According to r2SCAN with spin-orbit coupling, SnTa$_2$Se$_4$ (R3m, #160) has a r2SCAN mean spin splitting at E$_F$ of 72 meV. At the a fit to the RPA's screening (on r2SCAN's bands) level, barium bromide (P$\bar{6}$, #174) shows a reciprocal screening length of 1.23 Å⁻¹. At the an optimally tuned hybrid (PBE-based, with a spin-orbit correction) level, CTGS (P321, #150) shows an offset of the lowest direct gap above the band gap, calculated with the optimally tuned hybrid of 0.10 eV. According to r2SCAN, MoNiSi (Pnma, #62) has a volume per atom of 12.6 Å³/atom. At the r2SCAN level, MgGaF$_5$ (C222$_1$, #20) shows a high-frequency dielectric constant of 2.14. At the r2SCAN level, SrNiGeH (P4/nmm, #129) shows a crystallographic density D$_x$ of 5.19 g cm⁻³, an energy relative to the most stable decomposition products of 8 meV/atom, an atomisation energy per atom of 3.73 eV/atom and a DOS at E$_F$ of 0.30 per eV per atom. According to r2SCAN+rVV10, NaCuS (Cmcm, #63) has a net magnetic moment μ of 0.00 μB per atom. At the r2SCAN+U level, Li$_3$V$_2$OF$_7$ (Cm, #8) shows a net magnetic moment μ of 0.00 μB per atom. At the TASK level, LiMgPS$_4$ (I$\bar{4}$, #82) shows an excess of the minimum direct energy gap over E$_g$ (DFT, TASK functional) of 0.22 eV. According to a calculation of effective masses (r2SCAN on HSE06's structure, without spin-orbit coupling), KAgSe (P4/nmm) has a minimum eigenvalue of the hole effective-mass tensor of 0.64 m_0, a largest principal effective mass of holes of 44.02 m_0, a splitting between the top two valence bands at the VBM of 0.00 eV, a minimum energy separation to the next conduction band for states near the CBM of 2.05 eV, a minimum energy spacing between the highest and second-highest valence bands near the band edge of 0.00 eV and a larger of the average electron and hole effective masses in r2SCAN of 0.95 m_0. According to r2SCAN+rVV10, Ca$_2$Tl$_2$N (P$\bar{3}$m1, #164) has a volume per atom of 23.2 Å³/atom. At the r2SCAN level, ZrTc2 (P63/mmc) shows a net magnetic moment μ of 0.00 μB per atom. According to r2SCAN, of the electrons alone, Ra$_2$LaI$_2$Br$_5$ (P2$_1$/m, #11) has a Δn of 0.049 and a refraction index of 1.965. According to r2SCAN, Na$_3$BiS$_4$ (I$\bar{4}$3m, #217) has a crystallographic density D$_x$ of 3.58 g cm⁻³, an energy relative to the most stable decomposition products of 158 meV/atom and an atomisation energy per atom of 2.95 eV/atom. At the r2SCAN+rVV10 level, brannerite-type zinc metavanadate shows a formation energy per atom of -2.37 eV/atom. According to PBEsol, LaIrCd$_2$ (Cmcm, #63) has a formation energy per atom of -0.40 eV/atom. At the r2SCAN+rVV10 level, germanium selenide (Cmc2$_1$, #36) shows a volume per atom of 23.9 Å³/atom. Experimentally, GeSe (Pnma) has a volume of 22.91 Å³/atom (diffraction). According to r2SCAN+rVV10, YTe5 (Cmcm) has a degree of current spin polarization (negative when minority-spin dominated) of 0.0 %, a r.m.s. velocity on the Fermi surface of 10.53 10⁵ m/s, a lowest Drude plasma frequency in any crystal direction of 0.33 eV, a bulk resistivity times mean free path, ρ$_{0λ}$ of 18.3 10⁻¹⁶ Ω m², a resistivity times electron mean free path along the axis where the product is smallest of 11.6 10⁻¹⁶ Ω m² and a largest principal value of the plasma frequency tensor of 7.15 eV. At the HSE06 level, SrTiN$_2$ (P4/nmm, #129) shows a formation energy per atom of -1.46 eV/atom. At the r2SCAN level, YNiBC (P4/nmm) shows a crystallographic density D$_x$ of 5.88 g cm⁻³, an energy relative to the most stable decomposition products of -23 meV/atom, an atomisation energy per atom of 6.25 eV/atom and a DOS at E$_F$ of 0.17 per eV per atom. At the r2SCAN level, Na$_2$AuSb (Cmcm, #63) shows a volume per atom of 25.7 Å³/atom. Experiment gives it a volume of 25.62 Å³/atom (diffraction). At the anisotropic Eliashberg theory in PBEsol level, Pt$_2$CdBi (P$\bar{6}$m2, #187) shows an anisotropic Eliashberg T$_c$ of 0.0 K. At the PBEsol, quasi-harmonic to first order level, C14 HfAl$_2$ (P6$_3$/mmc, #194) shows a PBEsol coefficient of linear thermal expansion (CLTE) at room temperature, averaged over the three axes of 9.9 ppm/K, an average α$_L$ (PBEsol, 300–1000 K) of 10.7 ppm/K, a mode-averaged Grüneisen parameter at room temperature calculated with the PBEsol functional of 1.64 and a (∂P/∂T)_V at room temperature from PBEsol of 3.62 MPa/K. According to PBE, from the optical spectrum, CaLuPd (P$\bar{6}$2m, #189) (wavelength: 633, thickness: 10) has a Drude plasma frequency of 2.60 eV. According to r2SCAN, with polar phonons by Feynman's polaron, palladium sulfate (C2/c, #15) has an electron large-polaron effective mass of 5.909 m_0. At the r2SCAN level, Y$_4$PdAg$_3$ (Im$\bar{3}$m, #229) shows a width of the hyperbolic energy window of 0.00 eV, a CIELAB chroma C*$_{ab}$ of 12, a color coordinate L* of 72, an a* (redness/greenness) of -2, a b* of 12 and a minimum plasma frequency over polarization directions of 5.08 eV. According to PBEsol, LaIr$_3$Ga$_2$ (P6/mmm, #191) has a logarithmically averaged phonon energy ħω_log of 7.2 meV, a defect-free London length λ$_L$ of 57 nm, a ξ$_{clean}$ of 25 nm, a superconducting gap variation over the Fermi surface of 96 % and an electron–phonon coupling constant times mean square phonon energy of 136 meV². According to HSE06, vacancy-ordered double perovskite potassium hexabromoplatinate(IV) has a calculated E$_g$ of 2.10 eV. According to r2SCAN, Li$_5$Ti$_3$Ge$_2$B$_5$O$_{20}$ (P1, #1) has a crystallographic density D$_x$ of 3.18 g cm⁻³, an energy relative to the most stable decomposition products of 49 meV/atom and an atomisation energy per atom of 5.95 eV/atom. According to r2SCAN, of the electrons alone, at long wavelengths, elpasolite Cs2LiLaCl6 (Fm-3m) has a Δn of 0.000 and a refraction index of 1.680. According to r2SCAN+rVV10, YBr$_4$O(ClO$_2$) (Pc, #7) has an ε$_s$ of 10.6. At the r2SCAN, averaged at 300 K level, SrGa$_2$P$_2$ (P6$_3$/mmc, #194) shows a direction-averaged hole mass of 0.18 m_0.